When the (010) surface of ScGaN2 (space group C2/m) (7.7 Å film) is calculated with BEEF-vdW (remark: doubtful: the cell's symmetry or starting geometry may have kept it from a lower structure), the ionization energy is 4.37 eV.
We ran r2SCAN+rVV10 on triclinic In4Sn3O12 (space group P1) and found that its median photon energy of the optical transitions is 8.782 eV.
We ran r2SCAN on the neutral point defect V(Cd) (site 3 of 3) in rhombohedral MgCd5Te6 (space group R3) (periodic cell with 24 atoms) (remark: doubtful: the moment doesn't fit the electron count, so bands are partly filled on this k-mesh) and found that its calculated largest gap near EF is 1.352 eV and its calculated energy gap between occupied and unoccupied states is 0.000 eV.
When the neutral point defect V(S) (next to 1 Cu, 1 Ga and 2 Mn) in triclinic CuMnGaS3 (space group P1) (periodic cell with 36 atoms) is calculated with PBEsol, the mean radial displacement of the defect's first coordination shell (positive outward) is -0.517 Å and the largest displacement of a host atom is 0.662 Å.
We ran SevenNet-0 (machine-learned potential) on the point defect Te(Se) in orthorhombic Cd3S2Se (space group Fdd2) (1-in-4 replacement) and found that its substitutional energy is 0.42 eV.
We ran r2SCAN on a neutral Ga-on-Te antisite (next to 6 Ga) in In2Ga2STe3 (space group R3m) (32-atom cell) and found that its mean radial displacement of the defect's first coordination shell (positive outward) is -0.287 Å and its largest displacement of a host atom is 0.474 Å.
When the neutral point defect V(In) in hexagonal Sc10In3Sb3 (space group P-62m) (vs. pure elements, 32 atoms/cell) is calculated with AM05 (remark: doubtful: it includes the strain energy of another functional's geometry), the ΔEf is 2.75 eV.
We ran LDA on Ta substituting for W (site 2 of 3) in W3Se2Te4 (space group P3m1) (1 in 12) (remark: doubtful) and found that its net spin magnetization integrated over the cell is 0.009 Bohr magnetons and its maximum site-projected spin moment is 0.002 Bohr magnetons.
When the neutral point defect Au(Co) in rhombohedral AuCoO2 (space group R-3m) (vs. pure elements, 28 atoms/cell) is calculated with HSE06 (remark: doubtful: it includes the strain energy of another functional's geometry), the ΔEf is 7.18 eV.
We ran PBEsol on a neutral Al-on-As antisite (next to 6 In) in In2AlAs3 (space group P-3m1) (24-atom cell) and found that its electronic DOS in a window of about ±0.4 eV centered on the Fermi energy is 0.420 states/eV per atom.
We ran PBEsol on orthorhombic Ga4N3As (space group Pmn21) (remark: doubtful) and found that its electronic DOS in a window of about ±0.4 eV centered on the Fermi energy is 0.159 states/eV per atom.
We ran vdW-DF3-opt2 on the point defect Te(P) (site 6 of 6) in monoclinic Ga4NP3 (space group Cm) (1-in-12 replacement) and found that its calculated largest gap near EF is 0.398 eV and its calculated energy gap between occupied and unoccupied states is 0.000 eV.
We ran PBEsol on the neutral point defect F(i) in cubic MnZnFe4O8 (space group F-43m) (periodic cell with 28 atoms) and found that its electronic DOS in a window of about ±0.4 eV centered on the Fermi energy is 0.664 states/eV per atom, its spin polarization ratio near the Fermi energy is -80.67 %, its net spin magnetization integrated over the cell is 17 Bohr magnetons and its maximum site-projected spin moment is 3.643 Bohr magnetons.
We ran HSE12s on the (100) surface of Cs2RbI3 (space group Immm) (8.0 Å film) and found that its calculated band gap is 4.07 eV.
We ran PBEsol on MnHfAs2 (space group P-3m1) and found that its c13 is 57.92 GPa, its c33 is 119.5 GPa, its c44 is 88.63 GPa, its maximum site-projected spin moment is 3.207 Bohr magnetons and its Hill-averaged Poisson ratio is 0.228.
We ran PBEsol on the trigonal MgZn2O3 (11-20) surface (space group P-3m1) (9.0 Å slab) and found that its calculated band gap is 0.73 eV. In the lab, MgZn2O3 (alloy, P63mc) shows a band gap of 3.99 eV (film, optical transmission).
We ran PBEsol on rhombohedral ordered KO3I0.5Br0.5 (space group R3m) and found that its static dielectric constant is 8.5.
When the neutral point defect V(Ru) in a sheet of Ag2RuBr6 (periodic cell with 36 atoms) is calculated with PBEsol (remark: doubtful: the moment doesn't fit the electron count, so bands are partly filled on this k-mesh), the net spin magnetization integrated over the cell is 1.833 Bohr magnetons and the maximum site-projected spin moment is 0.649 Bohr magnetons.
We ran LDA on monoclinic ordered HfS0.5Se1.5 (space group P2/m) and found that its calculated minimum vertical band gap is 0.552 eV. When HfS0.5Se1.5 (alloy, P-3m1) is measured, the band gap is 1.35 eV (300 K, optical absorption edge).
When the neutral point defect Au(Ge) in tetragonal CaAu2GaGe (space group P4/nmm) (vs. pure elements, 30 atoms/cell) is calculated with r2SCAN, the ΔEf is 0.39 eV.
We ran HISS on the orthorhombic ordered Cd0.5Zn0.5S0.5Se0.5 (1 0 0) surface (space group Pmn21) (6.1 Å slab) (remark: doubtful: it includes the strain energy of another functional's geometry) and found that its surface formation energy is 0.41 J/m^2.
We ran MEAM (force field) on hexagonal Pt3Al2 (space group P63/mmc) and found that its lowest optical-branch frequency at the BZ center (negative for an imaginary mode) is 44.78 cm-1.
When orthorhombic Ba3Mg2Cd2Au4 (space group Imm2) is calculated with SevenNet-0 (machine-learned potential), the bulk modulus is 37 GPa.
When triclinic HfZr3Nb (space group P-1) is calculated with HSE06, the calculated band gap is 0.00 eV.